formula; space group; case; functional; volume per atom [Å3/atom]; observed
ordered ZnSe0.6Te0.4; Imm2; -; PBEsol; 24; -
Si; Ia-3; -1% isotropic strain within the (001) plane; PET-OMat-S (machine-learned potential); 18; unstrained Si (Ia-3): volume 18.26 Å³/atom (diffraction)
CrB-type ScSi; Cmcm; -3% axial strain in the [010] direction; HSE06; 18; -
GaAg2Sr; R-3m; -; HISS; 25; -
InZn2YMg; I-4m2; -; PBEsol; 20; -
VTi3; Cmcm; -; PBEsol; 16; -
Cs2GeP2; Ibam; -; r2SCAN+SOC; 35; -
Cu4TiTeS3; Cm; -; PET-OMAD-S (machine-learned potential); 18; -